Task: estimate the GGA-PBEsol result for antifluorite Li2S.
Answer: calculated smallest direct gap 4.223 eV

Task: estimate the PET-OMat-S (machine-learned potential) result for O4 Ti1 V1 in #14.
Answer: volume 10 Å³/atom

Task: estimate the GGA-PBEsol result for WHf2SiO8 in Pm (at 1.5 GPa).
Answer: density of states within about 0.4 eV of the Fermi level 0.235 states/eV per atom

Task: estimate the r²SCAN result for maricite NaMnPO4 in #62 (remark: not the ground state).
Answer: electron effective mass 0.46 m_e

Task: estimate the GGA-PBE result for Ce1 Co1 Fe1 Ge2 in #119 (remark: doubtful).
Answer: density of states within about 0.2 eV of the Fermi level 1.226 states/eV per atom

Task: estimate the GGA-PBEsol result for K4CuCrS4 in I222 (+2% biaxial strain in the (001) plane).
Answer: longest distance from S to its first shell of neighbours 2.349 Å and strain normal to the (001) plane -1.842 %

Q: What does GGA-PBEsol give for C1 Si9 in #82?
A: The formation energy is 0.1 eV/atom.

Task: estimate the LDA result for Hf2Ti3CN4 in R-3m (remark: doubtful: it includes the strain energy of another functional's geometry).
Answer: formation energy -2.1 eV/atom

Task: estimate the GGA-PBE result for Al1 Cu3 In2 O6 in #12.
Answer: volume 13 Å³/atom

Task: estimate the RPBE result for a sheet of As2SeS2.
Answer: calculated band gap 2.0 eV

Q: What does rev-vdW-DF2 give for ordered SnS0.25Se0.25Te0.5 in #6 (using the Ge4SSeTe2 cell parameters)?
A: The mean distance to the nearest neighbour is 2.779 Å and the mean distance from the Sn site to its 3 nearest neighbours is 2.819 Å.

Experimentally, Ge0.25Si0.75 (diamond-type random alloy, Fd-3m) has a highest zone-centre phonon of 502 cm⁻¹ (film, 300 K, Raman scattering).
Task: estimate the LDA result for ordered Ge0.25Si0.75 in #156 ((10-10)-plane biaxial strain: +2%, cell clamped out of plane) (remark: without LO-TO splitting).
Answer: highest zone-center phonon 478 cm-1